Sc2GeSb2Se7 (space group P-3m1), +1.5% biaxial strain in the (0001) plane, other dimensions held
functional: DFT (LDA)
m<sub>e</sub>*: 0.24 m_0

SnHfO<sub>4</sub> (space group Cmmm, orthorhombic), +1.2% uniaxial strain along [001]
functional: DFT-PBEsol
longest Sn bond length in the first coordination shell: 2.090 angstrom
average transverse strain: -0.398 %

La4Mn3FeSi4 (space group Pmm2)
functional: PET-OMat-S (machine-learned potential)
volume: 20.8 Å³ per atom

PbSnTl<sub>2</sub>I<sub>6</sub> (space group P4/m, tetragonal), on the lattice of Cs2SnPbI6
functional: HSEsol
calculated minimum direct band gap: 1.768 eV

orthorhombic tin selenide (space group Pnma, orthorhombic)
functional: rev-vdW-DF2
longest Se bond length in the first coordination shell: 2.836 angstrom

rh-indium oxide, +2.4% biaxial strain in the (0001) plane
functional: PET-OMAD-S+D3(BJ) (machine-learned potential)
E<sub>strained</sub> − E<sub>unstrained</sub>: 13.16 meV per atom
mean in-plane normal stress in the tension-positive convention: 7.021 GPa

CdHgPCl (space group Pmm2), -2.4% biaxial strain in the (010) plane
functional: HSE06@PBE
calculated electronic band gap: 1.48 eV

rock-salt PbSe (space group Fm-3m), +2% uniaxial strain along [110]
functional: DFT (LDA)
volume: 27.2 Å³ per atom
measured: unstrained PbSe (Fm-3m): volume 28.45 Å³/atom (120 K, diffraction)

WSe<sub>3</sub> (tungsten triselenide) (space group P4/ncc, tetragonal), -1% biaxial strain in the (001) plane
functional: PBE+D3(BJ)
hole effective mass (harmonic mean over directions): 0.628 m_0
E<sub>strained</sub> − E<sub>unstrained</sub>: 2.383 meV per atom
mean in-plane normal stress in the tension-positive convention: -1.373 GPa

SnSiC2 (space group P3m1)
functional: DFT-PBE
calculated electronic band gap: 1.06 eV

ordered In<sub>0.75</sub>Ga<sub>0.25</sub>Se<sub>0.75</sub>S<sub>0.25</sub>, 2D sheet, -1.2% biaxial strain in its plane
functional: DFT-PBE
remark: doubtful
conduction band minimum below the vacuum level: 4.23 eV

GeBi<sub>2</sub>Sb<sub>2</sub>Te<sub>7</sub> (space group P3m1, trigonal)
functional: HSE06@PBE
remark: doubtful: the step to a band edge, which was taken from another method's bands, may not hold here
calculated electronic band gap: 0.45 eV

ordered Cd<sub>0.8</sub>Hg<sub>0.2</sub>Te (space group R3m, rhombohedral)
functional: PET-OMat-S (machine-learned potential)
heat of formation: -0.40 eV atom⁻¹

NiAl (nickel monoaluminide) (space group R-3m, rhombohedral), +4.5% biaxial strain in the (0001) plane
functional: DFT-PBE
volume: 13.5 Å³ per atom
measured: unstrained NiAl (Pm-3m): volume 11.96 Å³/atom (diffraction)

chalcopyrite ZnSiAs2 (space group I-42d)
functional: PET-OMat-S (machine-learned potential)
volume: 22.2 Å³ per atom

w-boron nitride, +1.5% uniaxial strain along [0001]
functional: non-SCC DFTB (tight binding)
calculated electronic band gap: 8.19 eV
measured: unstrained BN (phase not stated): band gap 6.0 eV (indirect)

cubic lead titanate
functional: SCAN
calculated minimum direct band gap: 2.021 eV

GeSi<sub>3</sub>C<sub>3</sub>Sn (space group P3m1, trigonal)
functional: DFT (LDA)
remark: doubtful: it includes the strain energy of another functional's geometry
heat of formation: 0.34 eV atom⁻¹

In<sub>2</sub>Se (indium(I) selenide) (space group I4/mmm, tetragonal), on the lattice of Ag2Se
functional: DFT-PBEsol
lowest q = 0 optical phonon frequency ν<sub>opt</sub> (minus sign if imaginary): 137.0 cm⁻¹

GeNiSi (space group F-43m, cubic), -1% biaxial strain in the (001) plane
functional: DFT-PBEsol
calculated electronic band gap: 0.00 eV

ordered Ge<sub>0.5</sub>Si<sub>0.5</sub>P (space group P3m1, trigonal), at 0.5 GPa
functional: GLLB-SC
remark: doubtful
m<sub>e</sub>*: 0.38 m_0

Sn<sub>4</sub>Co<sub>7</sub> (space group P-6m2, hexagonal)
functional: PET-OMat-S (machine-learned potential)
lowest q = 0 optical phonon frequency ν<sub>opt</sub> (minus sign if imaginary): -44.90 cm⁻¹

ordered Ga<sub>0.25</sub>Al<sub>0.75</sub>N (space group Pm, monoclinic), +1% biaxial strain in the (010) plane
functional: DFT-PBEsol
hole effective mass (harmonic mean over directions): 0.703 m_0
E<sub>strained</sub> − E<sub>unstrained</sub>: 2.642 meV per atom
mean in-plane normal stress in the tension-positive convention: 3.947 GPa

NbSSe, 2D sheet, -1% biaxial strain in its plane
functional: PET-OMAD-S (machine-learned potential)
E<sub>strained</sub> − E<sub>unstrained</sub>: 2.148 meV per atom
mean normal membrane stress (tension positive): -1.068 N/m

NbGe<sub>2</sub> (niobium digermanide) (space group I4/mmm, tetragonal)
functional: PET-OMAD-S (machine-learned potential)
volume: 16.0 Å³ per atom

ordered Sn<sub>0.25</sub>Ge<sub>0.25</sub>Si<sub>0.5</sub>O<sub>2</sub> (space group C2, monoclinic), +1.2% biaxial strain in the (100) plane
functional: HSE06@PBE
calculated electronic band gap: 5.15 eV

Mn<sub>2</sub>Co<sub>3</sub>Fe<sub>5</sub> (space group P4/mmm, tetragonal)
functional: DFT-r2SCAN
near-Fermi-level density of states (DOS, window half-width ≈ 0.2 eV): 0.458 states/eV per atom
DOS spin polarization near E<sub>F</sub>: 44.97 %
maximum local spin moment: 2.897 μB

PtZrGe (space group F-43m, cubic)
functional: DFT-PBE
calculated electronic band gap: 1.19 eV

Ta<sub>2</sub>S<sub>5</sub> (space group Pmmn, orthorhombic)
functional: DFT-r2SCAN
hole effective mass (harmonic mean over directions): 1.403 m_0

NaLaHfPbO6 (space group F-43m)
functional: DFT-r2SCAN
calculated electronic band gap: 3.32 eV

PbAg<sub>2</sub>Te<sub>3</sub> (space group Cc, monoclinic)
functional: MACE-MPA-0 (machine-learned potential)
bulk modulus K: 35 GPa

VMoS<sub>4</sub> (space group P-3m1, trigonal), -0.5% uniaxial strain along [1-100]
functional: LAK
near-Fermi-level density of states (DOS, window half-width ≈ 0.4 eV): 0.130 states/eV per atom
DOS spin polarization near E<sub>F</sub>: -35.27 %
maximum local spin moment: 0.976 μB